## AgCo<sub>3</sub>Mn<sub>4</sub>O<sub>12</sub> [R-3]
r2SCAN results
maximum local spin moment: 3.440 μB

## ordered Sn<sub>0.5</sub>Si<sub>0.5</sub>O<sub>2</sub> [I4<sub>1</sub>/amd]
PBEsol results
static dielectric constant: 12

## Li<sub>4</sub>Mg [C2/m], biaxial ε<sub>∥</sub> = -1.5%, (001) plane
LDA (VWN) results
near-Fermi-level density of states (DOS, window half-width ≈ 0.2 eV): 0.503 states/eV per atom

## Be<sub>4</sub>O<sub>7</sub>Te [F-43m], under 6 GPa
PBE0@PBE results
computed energy band gap: 4.3 eV

## SiS2 [P63/mmc]
PBE+D3 results
cell volume per atom: 18 Å³/atom
experiment: SiS2 (I-42d): volume = 21.34 Å³/atom (diffraction)

## Ca<sub>3</sub>SeTe<sub>2</sub> [P-6m2]
TASK results
computed direct band gap: 3.801 eV

## beta-Co
PBE results
near-Fermi-level density of states (DOS, window half-width ≈ 0.2 eV): 1.179 states/eV per atom
average electron speed at the Fermi level: 3.729 10⁵ m/s
spin polarisation of the electronic states near the Fermi level: -73.56 %
arithmetic mean of the Voigt and Reuss shear moduli: 102.0 GPa
isotropic Young's modulus in the Voigt–Reuss–Hill (VRH) scheme: 263.4 GPa
elastic constant C<sub>11</sub>: 291.0 GPa
experiment: Young's modulus = 199.7 GPa (β (fcc), 298 K), C11 = 225 GPa (298 K); Co (P63/mmc): shear modulus = 76.5 GPa

## YI3, sheet
HSE06 results
E<sub>vac</sub> − E<sub>VBM</sub>: 7.3 eV